{"compound": "Co5Pt", "space_group": "Cmmm, no. 65", "method": "PBEsol", "net magnetization [μ_B/atom]": 1.45}
{"compound": "Fe8Al", "space_group": "I4/mmm, no. 139", "method": "r2SCAN", "net magnetization [μ_B/atom]": 2.29}
{"compound": "Y2TiIn2", "space_group": "Immm", "system": "on the lattice of Y2ScIn2", "method": "TM", "net magnetization [μ_B/atom]": 0.37}
{"compound": "MnAl2", "space_group": "P4/mmm, no. 123", "system": "on the lattice of MnGa2", "method": "v2-sregTM", "net magnetization [μ_B/atom]": 0.51}
{"compound": "Mn2FeGe", "space_group": "F-43m, no. 216", "method": "PBEsol", "remark": "doubtful", "net magnetization [μ_B/atom]": 0.51}
{"compound": "CaRhCoP2", "space_group": "I-4m2, no. 119", "system": "+4.5% shear strain between [110] and [001]", "method": "LDA", "net magnetization [μ_B/atom]": 0.12}
{"compound": "La2Mn2O3Te2", "space_group": "I4/mmm, no. 139", "system": "-2.4% biaxial strain in the (100) plane", "method": "Hartree-Fock", "net magnetization [μ_B/atom]": 0.00}
{"compound": "Mg2MnRuAl2", "space_group": "Cmmm", "method": "PBEsol", "net magnetization [μ_B/atom]": 0.45}
{"compound": "CoWF6", "space_group": "R-3, no. 148", "method": "r2SCAN", "net magnetization [μ_B/atom]": 0.12}
{"compound": "MoCo3", "space_group": "Pm-3m, no. 221", "method": "PBEsol", "net magnetization [μ_B/atom]": 0.13}
{"compound": "FeNi7", "space_group": "Fm-3m, no. 225", "system": "on the lattice of FePd7", "method": "HSE06", "net magnetization [μ_B/atom]": 1.29}
{"compound": "ScRuCo2C", "space_group": "P4/mmm, no. 123", "system": "+1% biaxial strain in the (001) plane", "method": "HSE06", "net magnetization [μ_B/atom]": 0.51}
{"compound": "CoRh2Pt", "space_group": "I-4m2, no. 119", "method": "TPSS", "net magnetization [μ_B/atom]": 0.61}
{"compound": "Au2NiGa", "space_group": "P4/mmm, no. 123", "system": "on the lattice of Ir2NiGa", "method": "OFR2", "net magnetization [μ_B/atom]": 0.00}
{"compound": "CoPdNi2", "space_group": "R3m, no. 160", "method": "rMS-RPBEl", "net magnetization [μ_B/atom]": 0.91}
{"compound": "CoPt3", "space_group": "Pm-3m, no. 221", "method": "LDA", "net magnetization [μ_B/atom]": 0.63, "experiment": "saturation moment per atom 0.61 μB"}
{"compound": "VPd3", "space_group": "Pm-3m, no. 221", "method": "r²SCAN+SOC", "remark": "not the ground state; doubtful", "net magnetization [μ_B/atom]": 0.33}
{"compound": "CoMn", "space_group": "Pm-3m, no. 221", "method": "HSE06", "net magnetization [μ_B/atom]": 2.86}
{"compound": "YMn2GeSi", "space_group": "I4mm, no. 107", "method": "PBEsol+U", "net magnetization [μ_B/atom]": 0.71}
{"compound": "Ca2Co3Au", "space_group": "R-3m, no. 166", "method": "r2SCAN", "net magnetization [μ_B/atom]": 0.66}
{"compound": "Fe9Zn2Cd", "space_group": "Cmmm, no. 65", "method": "optB86b-vdW+SOC", "remark": "doubtful", "net magnetization [μ_B/atom]": 0.77}
{"compound": "VS2", "space_group": "R3m, no. 160", "system": "-1.2% uniaxial strain along [1-100]", "method": "HSE06+D3(BJ)", "net magnetization [μ_B/atom]": 0.33}
{"compound": "Cr2RuIr5", "space_group": "I4/mmm", "method": "WC", "net magnetization [μ_B/atom]": 0.24}
{"compound": "LaCoAgSi2", "space_group": "F222", "method": "LDA (VWN)", "net magnetization [μ_B/atom]": 0.20}
{"compound": "ScSbFe2O6", "space_group": "R3, no. 146", "method": "optB86b-vdW", "remark": "not the ground state", "net magnetization [μ_B/atom]": 0.80}
{"compound": "TaVPt6", "space_group": "Cmmm, no. 65", "system": "+0.8% biaxial strain in the (001) plane", "method": "r²SCAN+D3(BJ)", "net magnetization [μ_B/atom]": 0.16}
{"compound": "LiFeBr4", "space_group": "Cmmm", "method": "PBE0", "net magnetization [μ_B/atom]": 0.00}
{"compound": "CoNi3Pt2", "space_group": "P3m1, no. 156", "method": "HSEsol", "net magnetization [μ_B/atom]": 0.84}
{"compound": "hcp Ni", "space_group": "P63/mmc", "method": "r²SCAN+SOC", "net magnetization [μ_B/atom]": 0.68, "experiment": "Ni (Fm-3m): saturation moment per atom 0.6 μB (bulk value)"}
{"compound": "VCr2Co6Al3", "space_group": "Immm, no. 71", "method": "r2SCAN", "net magnetization [μ_B/atom]": 0.67}
{"compound": "Cr2MoRh6Pt3", "space_group": "C2/m, no. 12", "method": "HSE06", "net magnetization [μ_B/atom]": 0.42}
{"compound": "magnesiocoulsonite (MgV2O4)", "system": "+2% biaxial strain in the (001) plane", "method": "PBEsol+SOC", "remark": "not the ground state", "net magnetization [μ_B/atom]": 0.56}